DFT results

| Compound | Symmetry | Method | Result | experiment |
|---|---|---|---|---|
| Fr2ThF6 | Immm, no. 71 | r²SCAN shifted to the HSE06 gap with spin–orbit coupling | n (E ∥ a, λ = 589 nm) 1.54; b-axis refractive index at 589 nm 1.54; c-axis refractive index at 589 nm 1.55 | - |
| C14H11IN2S | P-1, no. 2 | r²SCAN+rVV10 shifted to the HSE06 gap | static refractive index n(0) 1.93; ion-clamped dielectric constant 3.74; refractive index at a wavelength of 589 nm 2.02; long-wavelength refractive-index anisotropy 0.556; 589 nm birefringence 0.676; constringence 13 | - |
| Hg2SiTe4 | I-42m, no. 121 | r²SCAN+rVV10 | average volume per atom 34 Å^3/atom | - |
| Ba3CaRu2O9 | P-3m1, no. 164 | DFT-r2SCAN | average volume per atom 14 Å^3/atom | Ba3CaRu2O9 (P63/mmc): volume = 14.64 Å³/atom (diffraction) |